Computed values

According to DFT-PBEsol, an ultrathin sheet of MgSb₂F₈ has an E_vac − E_VBM of 6.91 eV.
According to r2SCAN+D3(BJ), the MgB₂C₂ (001) surface [Pnnm] (film 9.7 angstroms in thickness) has an E_vac − E_VBM of 5.26 eV.
According to DFT-HSE06, the BaCu₂HfSe₄ (001) surface [I222] (film 8.5 angstroms in thickness) has an E_vac − E_VBM of 6.01 eV.
According to DFT-HSE06, the (100) surface of SnS [P4/nmm] (10.4 Å film) has an E_vac − E_VBM of 4.50 eV. Experimentally, SnS (Pnma) has an ionisation energy of 4.71 eV (single crystal, (100) face, XPS valence band edge and secondary electron cutoff).
At the DFT-r2SCAN level, an ultrathin sheet of Pt₃Se₄Te₂ (remark: doubtful) shows an E_vac − E_VBM of 5.18 eV.
At the HISS level, the In₄N₃As (112̄0) surface [P3m1] (film 9.2 angstroms in thickness) shows an E_vac − E_VBM of 4.85 eV.
At the TASK level, the ZrSSe (010) surface [Pnma] (film 5.8 angstroms in thickness) shows an E_vac − E_VBM of 5.04 eV.
According to DFT-PBEsol, the (100) surface of Ga4AlSb5 [I-4] (19.4 Å film) has an E_vac − E_VBM of 4.75 eV.
According to HSEsol, the In₂TiF₆ (010) surface [C2/m] (film 11.3 angstroms in thickness) has an E_vac − E_VBM of 6.54 eV.
At the r2SCAN+D3(BJ) level, the Al₂BP₃ (100) surface [Imm2] (film 7.2 angstroms in thickness) shows an E_vac − E_VBM of 5.75 eV.
At the DFT-r2SCAN level, the (110) surface of Pb3SnS2Se2 [P4/mmm] (6.0 Å film) shows an E_vac − E_VBM of 4.50 eV.
According to HISS+SOC, the LiAuC₂ (112̄0) surface [P6̄m2] (film 9.4 angstroms in thickness) has an E_vac − E_VBM of 6.87 eV.
At the HSEsol level, the (101) surface of Au2ZnAt4 [I-42m] (11.4 Å film) shows an E_vac − E_VBM of 5.73 eV.
At the DFT-PBEsol level, the KHgSe (001) surface [C2/m] (film 14.5 angstroms in thickness) shows an E_vac − E_VBM of 3.29 eV.
According to DFT (LDA), the ordered Cd₀.₈Hg₀.₂S (100) surface [Imm2] (film 8.3 angstroms in thickness) has an E_vac − E_VBM of 6.09 eV.
At the r2SCAN+SOC level, the (100) surface of RbAg3Se2 [C2/m] (15.0 Å film) shows an E_vac − E_VBM of 4.04 eV.
According to r2SCAN+D4, the ordered Cd₀.₂Hg₀.₂Zn₀.₆Te (112̄0) surface [R3m] (film 6.6 angstroms in thickness) has an E_vac − E_VBM of 5.38 eV.
At the rSCAN level, the (001) surface plane of LaAs₂ (lanthanum diarsenide) [P2₁/c] (film 20.3 angstroms in thickness) shows an E_vac − E_VBM of 3.71 eV.
According to DFT-r2SCAN, the (010) surface of GdSeO3Cl [Pnma] (3.5 Å film) has an E_vac − E_VBM of 7.25 eV.
According to DFT-r2SCAN, the (001) surface of CuZn2P2O8 [P-1] (6.1 Å film) has an E_vac − E_VBM of 7.73 eV.
At the optPBE-vdW level, the Sr₂MgBi₂ (110) surface [Cmc2₁] (film 9.4 angstroms in thickness) shows an E_vac − E_VBM of 3.37 eV.
At the DFT-PBEsol level, the Ra₂AsI (112̄0) surface [R3̄m] (film 9.8 angstroms in thickness) shows an E_vac − E_VBM of 3.01 eV.
According to r2SCAN+D3(BJ)-ATM, the (110) surface of zircon-type ScVO4 [I41/amd] (9.6 Å film) has an E_vac − E_VBM of 8.08 eV.
According to DFT-HSE06, the (001) surface of SiO2 [P21/c] (4.1 Å film) has an E_vac − E_VBM of 9.55 eV. In the lab, SiO2 (amorphous) shows an ionisation energy of 9.4 eV.
At the DFT-PBEsol level, the (001) surface of K2TlCl3 [Immm] (6.7 Å film) shows an E_vac − E_VBM of 4.75 eV.
According to DFT-r2SCAN, the NaMoF₆ (001) surface [Fm3̄m] (film 8.3 angstroms in thickness) has an E_vac − E_VBM of 6.13 eV.
According to HISS, an ultrathin sheet of BiAsSe₃ [R3m] (2 ML) has an E_vac − E_VBM of 6.05 eV.
At the DFT-HSE06 level, the (010) surface of NaMn3O6 [C2/m] (12.6 Å film) shows an E_vac − E_VBM of 4.85 eV.
At the DFT-HSE06 level, the ordered Mg₀.₂Hg₀.₄Zn₀.₄Te (112̄0) surface [R3m] (film 4.5 angstroms in thickness) shows an E_vac − E_VBM of 5.84 eV.
At the DFT-PBEsol level, the (100) surface plane of Al₂S₃ (aluminum sulfide) [C2/m] (film 14.9 angstroms in thickness) shows an E_vac − E_VBM of 6.19 eV.
At the mBEEF level, a neutral v_Se center in a sheet of BiSeBr (bismuth selenobromide) (36 atoms per supercell) (remark: doubtful) shows an E_vac − E_VBM of 6.21 eV.
According to rSCAN, the (100) surface of RuPS [P21/c] (16.0 Å film) has an E_vac − E_VBM of 5.38 eV.